N₂ScY (110) (space group P4/mmm), 9.5 Å slab by HSE03 -> calculated bandgap energy 0.93 eV
Hf₂SSe₂Te (space group Cm), 2D sheet, 1L by rev-vdW-DF2 -> calculated bandgap energy 0.00 eV
CsNaSe (space group F4̄3m) by DFT-r2SCAN -> calculated bandgap energy 1.97 eV
SnO2 (space group P3221), (0001) surface, 6.4 Å film by HSE06@PBE -> calculated bandgap energy 2.91 eV [experiment: bulk SnO2 (phase not stated): band gap 3.6 eV (macroscopic bulk)]
In4Se3S (space group Pmn21), sheet, 1 layer by HSE06@PBE -> calculated bandgap energy 2.40 eV
delafossite CoO₂Pd by PW91 -> calculated bandgap energy 0.00 eV [experiment: band gap 0 eV (delafossite, metallic, no gap)]
LiNaNb₂O₆ (space group R3) by HSE06@PBE -> calculated bandgap energy 5.07 eV
AgBr₂Cl₃LiNa₃ (space group Imm2) by DFT-HSE06 -> calculated bandgap energy 4.35 eV
yttrium oxide (Y₂O₃), (0001)-oriented slab, thickness ~10 Å, Ga replacing the outermost Y atoms by HSE06@PBE -> calculated bandgap energy 5.52 eV
AgAlCo₄Ti₂ (100) (space group Cmmm), 9.1 Å slab by DFT-PBE -> calculated bandgap energy 0.00 eV
AuGe₄K₃ (100) (space group Pmmn), 6.6 Å slab by DFT-r2SCAN -> calculated bandgap energy 1.06 eV
tetragonal germanium dioxide (100), 13.3 Å slab by PBE+D3(BJ) -> calculated bandgap energy 2.04 eV [experiment: bulk GeO2 (rutile, P42/mnm): band gap 4.68 eV]
dibarium nitride (Ba₂N) (space group R3̄m), (112̄0) face, 9.8 Å slab by DFT-r2SCAN -> calculated bandgap energy 0.00 eV [experiment: bulk Ba2N (R-3m): band gap 0 eV (metallic, no gap)]
N₂TiV (110) (space group P4/mmm), 8.3 Å slab by DFT (LDA) -> calculated bandgap energy 0.00 eV
MoTa (010) (space group Cmmm), 9.3 Å slab by DFT-PBE -> calculated bandgap energy 0.00 eV
InGaSe2 (space group P63mc) by r2SCAN+rVV10 -> calculated bandgap energy 0.82 eV